Calculated properties

LDA gives Ag3In [Pmm2] an average volume per atom of 17.4 Å^3/atom. In the lab, Ag3In (Pm-3m) shows a volume of 17.79 Å³/atom (diffraction).
MACE-MPA-0 (machine-learned potential) predicts that B2 CaCd has an average volume per atom of 28.6 Å^3/atom.